First-principles data

r2SCAN+rVV10 predicts that cubic diamond (carbon) (at 1.5 GPa) has a bulk modulus K of 463 GPa. In experiments on C (diamond, Fd-3m) at ambient pressure, the bulk modulus is 441.8 GPa (single crystal, ultrasonic measurement).

GFN1-xTB (tight binding) predicts that Ga₂InP₂As (Imm2) has a bulk modulus K of 68 GPa.

GFN1-xTB (tight binding) predicts that Bi6Te5Se (P3m1) has a bulk modulus K of 73 GPa.

MACE-MPA-0 (machine-learned potential) gives Nb₃Ti₃C₂N₄ (P3m1) a bulk modulus K of 278 GPa.

r²SCAN gives trigonal selenium (P3₂21) (remark: doubtful: it relaxed to a cell whose proportions differ from the given one's by over 8%) a bulk modulus K of 14 GPa. Experiment gives Se (P3221) a bulk modulus of 9.097 GPa.

PET-OMAD-S (machine-learned potential) predicts that NbBiTe₄ (Imma) has a bulk modulus K of 20 GPa.

MACE-MPA-0 (machine-learned potential) predicts that WC-type HfS (P-6m2) has a bulk modulus K of 164 GPa.

SevenNet-l3i5 (machine-learned potential) gives RuNi5Cu (P-6m2) a bulk modulus K of 188 GPa.

MACE-MPA-0 (machine-learned potential) gives Fe7W (Im-3m) a bulk modulus K of 207 GPa.

PET-OMat-S (machine-learned potential) gives Zr₂LiS₄ (C2/m) a bulk modulus K of 43 GPa.

GGA-PBEsol gives rock-salt indium phosphide a bulk modulus K of 85 GPa. Experimentally, it has a bulk modulus of 130 GPa (6-coordinate, high-pressure phase).

GGA-PBEsol gives gray tin (tin) a bulk modulus K of 42 GPa. Experimentally, Sn (Fd-3m) has a bulk modulus of 42.5 GPa (semiconducting form).

GGA-PBEsol predicts that Th2AsO2I (P4mm) has a bulk modulus K of 43 GPa.

GGA-PBEsol predicts that Ni (nickel) has a bulk modulus K of 231 GPa. When Ni (Fm-3m) is measured, the bulk modulus is 187.6 GPa (0 K).

GGA-PBEsol gives vacancy-ordered double perovskite rubidium hafnium chloride (Fm3̄m) a bulk modulus K of 15 GPa.

GGA-PBEsol gives Al₄PSb₂As (Pm) a bulk modulus K of 64 GPa.

GGA-PBEsol gives Cu₂MgSe₂ (P4̄m2) a bulk modulus K of 69 GPa.

MACE-MPA-0 (machine-learned potential) predicts that TiVO4 (P21/m) has a bulk modulus K of 107 GPa.

GGA-PBE gives Ti (titanium) (Fm3̄m) a bulk modulus K of 109 GPa. When Ti (hcp, P63/mmc) is measured, the bulk modulus is 107.3 GPa (single crystal, 298 K, adiabatic).

GGA-PBEsol predicts that Al2PAs (R3m) has a bulk modulus K of 79 GPa.

GFN1-xTB (tight binding) predicts that Ga3Al3P4As2 (Pmm2) has a bulk modulus K of 63 GPa.

GFN1-xTB (tight binding) gives SnPbSi14 (P-42m) a bulk modulus K of 78 GPa.

PET-MAD-S 1.6 (machine-learned potential) gives MoHfCN (R3m) a bulk modulus K of 267 GPa.

PET-MAD-S 1.6 (machine-learned potential) predicts that SrMg2Pb (P4/mmm) (remark: doubtful: it relaxed to a cell whose proportions differ from the given one's by over 8%) has a bulk modulus K of 28 GPa.